We ran PBEsol on SnGeSi2O8 in Imm2 (under biaxial strain of +1% in the (010) plane) and found that its electron effective mass m* is 0.29 m0.
When Fe7Pt8Pd in Cmmm is calculated with AM05 (remark: doubtful: it includes the strain energy of another functional's geometry), the enthalpy of formation is -0.2 eV per atom.
When cubic BN (under biaxial strain of -1% in the (001) plane) is calculated with PBE, the ρ is 3.514 g/cm^3, the mean distance to the closest neighbouring atom is 1.562 Å, the minimum distance from B to its nearest neighbors is 1.562 Å, the longest B–neighbour distance in the first coordination sphere is 1.562 Å and the relative change in the (001) interplanar spacing is 0.434 %. Experiment gives unstrained BN (cubic, zincblende, F-43m) a density of 3.48 g/cm³ (theoretical density).
When MgCdSSe in P3m1 (under biaxial strain of -1.2% in the (10-10) plane) is calculated with PBE, the low-frequency dielectric constant is 9.
When HYO2 in Pmn2_1 is calculated with r²SCAN (remark: without LO-TO splitting), the ω_max(Γ) is 3092 cm⁻¹.
We ran r²SCAN on TiHf2NbSe8 in Cmm2 and found that its volume per atom is 25 Å^3/atom.
We ran PBEsol on delta-TiCu (uniaxially strained by +1.2% along [100]) and found that its lowest q = 0 optical phonon frequency ν_opt (minus sign if imaginary) is 201.8 cm⁻¹.
When GeTaCSn in R3m is calculated with rVV10, the average DOS within approximately ±0.2 eV of the Fermi level is 0.425 states/eV per atom and the average electron speed at the Fermi level is 6.403 10⁵ m/s.
When CoPtNi6Si4 in Pm is calculated with vdW-DF-C09, the average DOS within approximately ±0.4 eV of the Fermi level is 0.438 states/eV per atom.
When BP in P-6m2 is calculated with LDA, the volume per atom is 15 Å^3/atom. When BP (F-43m) is measured, the volume is 11.77 Å³/atom (diffraction).
We ran r²SCAN on CsMgF3 in Pm-3m (uniaxially strained by +3% along [111]) and found that its hole effective mass m_h* harmonically averaged over directions is 1.312 m0.
We ran revTPSS on Mg3O2Se in P-3m1 (on the lattice of Mg3O2S) and found that its average DOS within approximately ±0.2 eV of the Fermi level is 0.061 states/eV per atom.
When W2MoVS8 in Pmm2 (-0.75% biaxial strain in the (010) plane) is calculated with PBE+D3(BJ), the cell length a is 3.127 Å, the b-axis lattice constant is 11.94 Å, the lattice constant c is 5.420 Å, the ρ is 6.327 g/cm^3, the mean distance to the closest neighbouring atom is 2.373 Å and the minimum distance from W to its nearest neighbors is 2.378 Å.
When MnMoN2 in P6_3/mmc is calculated with r²SCAN (remark: doubtful), the spin polarisation of the electronic states near the Fermi level is -17.71 %.
When TiSiC2 in P6_3mc is calculated with SevenNet-0 (machine-learned potential), the volume per atom is 12 Å^3/atom.
We ran PBEsol on anti-CdI2-type Ti2O in P-3m1 (under biaxial strain of +1% in the (0001) plane) and found that its average DOS within approximately ±0.2 eV of the Fermi level is 0.364 states/eV per atom, its strain-induced change in total energy is 2.529 meV per atom and its mean biaxial stress (tension positive) is 3.477 GPa.
We ran LDA on Ti3V2C2N3 in R3m and found that its enthalpy of formation is -1.5 eV per atom.
We ran PBEsol on Ge2SbGaTe5 in P3m1 (under biaxial strain of -1.5% in the (0001) plane) and found that its average DOS within approximately ±0.2 eV of the Fermi level is 0.328 states/eV per atom.
We ran PET-OMAD-S (machine-learned potential) on AuIn4 in C2/m (under biaxial strain of -1% in the (100) plane) and found that its volume per atom is 24 Å^3/atom.
When ilmenite-type MnNiO3 in R-3 (+3% uniaxial strain along [1-100]) is calculated with r²SCAN (remark: not the ground state), the net magnetization is 1.0 μB/atom. Measurements on unstrained MnNiO3 (R-3) find a saturation moment per atom of 0.088 μB (298 K, room temperature, not ground state).
We ran PBE on a 2D sheet of Mo3WTe8 and found that its vacuum work function is 4.5 eV.
We ran SCAN on HgCdSeTe in I-4m2 (remark: doubtful: it includes the strain energy of another functional's geometry) and found that its energy difference ΔE with respect to the Pmm2 ordered configuration is -2.201 meV per atom.
When MgZnSe2 in R-3m is calculated with LDA, the electron effective mass m* is 0.20 m0.
When Sn2ZnO3 in Cmme is calculated with LDA, the average DOS within approximately ±0.4 eV of the Fermi level is 0.059 states/eV per atom.